When triclinic iodine(III) fluoride (space group No. 2) is calculated with vdW-DF-cx (remark: doubtful: it includes the strain energy of another functional's geometry), the energy of formation is -1.35 eV/atom.
When Cu3Co4Ru (space group Cm) (on the lattice of Rh3Co4Ru) is calculated with PBEsol, the computed band gap is 0.00 eV.
When hexagonal SrPd3Cu2 (space group No. 191) (same cell size and shape as SrPd3Au2) is calculated with SCAN, the density of states within about 0.2 eV of the Fermi level is 0.360 states/eV per atom.
When rhombohedral cadmium carbodiimide (space group No. 166) (-0.8% biaxial strain parallel to (0001)) is calculated with PBEsol, the energy relative to the unstrained cell is 0.789 meV/atom and the mean in-plane stress, positive in tension is -1.069 GPa.
We ran HSE06 on Cu2CdGeTe4 (space group I-4) (-4.5% biaxial strain in the (001) plane) and found that its computed smallest direct gap is 0.431 eV.
We ran PET-MAD-S 1.6 (machine-learned potential) on tetragonal Ti6ZnSn (space group No. 123) (remark: without LO-TO splitting) and found that its top optical phonon is 231 cm-1.
When orthorhombic SrNi3O4 (space group No. 65) is calculated with r2SCAN-L, the density of states within about 0.2 eV of the Fermi level is 0.478 states/eV per atom, the spin polarisation near the Fermi level is -90.73 % and the largest spin moment on one atom is 1.070 μB.
When tetragonal Ca2AgCuS2F2 (space group No. 115) (same cell size and shape as Sr2AgCuS2F2) is calculated with evGW0@r2SCAN, the computed smallest direct gap is 1.978 eV and the median energy of the optical transitions is 6.659 eV.
When stannite-type copper cobalt tin selenide is calculated with r2SCAN, the volume is 22.6 Å³/atom. In experiments on it, the volume is 22.72 Å³/atom (diffraction).
When orthorhombic CdAg3 (space group No. 63) is calculated with PET-OMAD-S (machine-learned potential), the energy of formation is -0.05 eV/atom.
We ran r2SCAN on orthorhombic Ni6Pd2Sn3Sb (space group No. 25) (uniaxial [001] strain of +1%) and found that its computed band gap is 0.00 eV.
When 1T-niobium(IV) sulfide is calculated with PBEsol+DMFT, the largest lasting moment of a d shell in the paramagnet is 0.136 μB, the largest instantaneous moment of a d shell is 1.677 μB and the mass enhancement of the quasiparticles is 1.104.